YSc₂InN₄ (I-4m2, tetragonal) by CHGNet 0.3.0+D3(BJ) (machine-learned potential) → V/N 12 Å³/atom
awaruite (Ni₃Fe) by PET-OMat-S (machine-learned potential) → V/N 11 Å³/atom; vs measured: volume = 11.14 Å³/atom (diffraction)
ordered Sn₀.₅Ge₀.₂₅Si₀.₂₅ (Cm, monoclinic) by revPBE → V/N 24 Å³/atom
TiSnSSe₃ (Cm, monoclinic) by PBE+D3(BJ) → V/N 23 Å³/atom